Within SOGGA11, the tin carbide SnC (space group P42/mnm, #136) is found to have a largest normal-mode wavenumber at the simulation cell's Brillouin-zone center of 688.7 cm-1.
Within r²SCAN, the tin cadmium mercury selenide SnCd2Hg2Se5 (space group I-4m2, #119) is found to have a lowest zone-center optical phonon frequency (negative if imaginary) of -31.92 cm-1.
the strontium molybdenum fluoride SrMoF6 (space group P312, #149) (-0.8% (11-20) biaxial strain) was studied in r²SCAN, where its V/N equals 16.8 Å3/atom.
Within PET-OMat-S+D3(BJ) (machine-learned potential), Ag4Zr2Se3S3 (space group Cm) is found to have an enthalpy of formation of -0.75 eV atom⁻¹.
H2HgF4 (space group C2/m, #12) was studied in rVV10, where its shear modulus (VRH average) equals 10.36 GPa, its Young's modulus (Voigt–Reuss–Hill average) equals 27.18 GPa and its Voigt-Reuss-Hill Poisson ratio ν_VRH equals 0.311.
V6PtIn intermetallic (space group Pm-3, #200) was studied in GGA-PBEsol, where its V/N equals 14.0 Å3/atom.
the lanthanum bismuth aluminum oxide LaBiAl2O6 (space group Imm2, #44) was studied in SevenNet-0 (machine-learned potential), where its enthalpy of formation equals -2.72 eV atom⁻¹.
Within DFT-LDA, TaRhAu2 (space group P4/mmm) is found to have an enthalpy of formation of -0.02 eV atom⁻¹.
BaBi2B2O7 (space group R32, #155) was studied in r²SCAN, where its lowest zone-center optical phonon frequency (negative if imaginary) equals -41.56 cm-1, its direction-averaged optical dielectric constant equals 4.036, its long-wavelength index of refraction (isotropic average) equals 2.009 and its optical anisotropy Δn (n_e − n_o) equals -0.258.
Mg6GeO8 (space group Fm-3m) was studied in HSE, where its computed E_g^dir equals 6.192 eV.
InAlBAs3 (space group Pmn21, #31) was studied in GGA-PBEsol (remark: doubtful: the gap is so narrow that the bands may be inverted), where its average electron effective mass equals 0.36 mₑ.
Within HISS, Al3BPAsSb2 (space group Amm2, #38) is found to have a computed E_gap of 0.36 eV.
Within GGA-PBEsol, Y2PdPtAu2Ag2 (space group C222) is found to have a v_L (polycrystal) of 3.925 km/s, a polycrystalline shear wave velocity of 1.917 km/s and a Debye temperature from elastic constants of 244.0 K.
Within PET-OMAD-S (machine-learned potential), Cd3SnSeTe3 (space group R3m) is found to have an enthalpy of formation of -0.29 eV atom⁻¹.
Within SevenNet-l3i5 (machine-learned potential), the scandium vanadium boride ScVB4 (space group Immm, #71) is found to have a V/N of 8.8 Å3/atom.
Cd3Be4S6Se (space group R3m, #160) was studied in GGA-PBEsol, where its static relative permittivity equals 9.1.
Within revM11, SrClI (space group P4/nmm, #129) is found to have a computed E_gap of 9.67 eV.
MnP-type NiSi (+2% (100) biaxial strain) was studied in DFT-LDA, where its V/N equals 11.8 Å3/atom. When unstrained NiSi (Pnma) is measured, the volume is 12.15 Å³/atom (diffraction).
Within DFT-LDA, PtIn2 (space group Fm-3m) (+2.4% biaxial strain in the (111) plane, other dimensions held) is found to have a lowest zone-center optical phonon frequency (negative if imaginary) of 130.6 cm-1.
AuIn2 (space group C2/c) was studied in GGA-PBEsol, where its average In-site bond length (5 nearest neighbors) equals 2.935 Å.
Within GGA-PBEsol, TiTaGe (space group P4/nmm) is found to have a density of states within about 0.2 eV of the Fermi energy of 0.551 states/eV per atom, a shear modulus (VRH average) of 72.39 GPa, a Young's modulus (Voigt–Reuss–Hill average) of 191.5 GPa, an elastic stiffness coefficient c11 of 239.9 GPa, an elastic stiffness coefficient c12 of 180.2 GPa and an elastic stiffness coefficient c13 of 109.2 GPa.
AlCo2Ni intermetallic (space group P4/mmm, #123) was studied in GGA-PBEsol, where its net magnetic moment μ equals 0.70 μB/atom.
Within r²SCAN, Ta4WMoCu2 intermetallic (space group Amm2, #38) is found to have a room-temperature resistivity of 34.1 μΩ cm.
InGeCrF6 (space group P3, #143) was studied in r2SCAN+rVV10 (remark: doubtful), where its enthalpy of formation equals -2.49 eV atom⁻¹.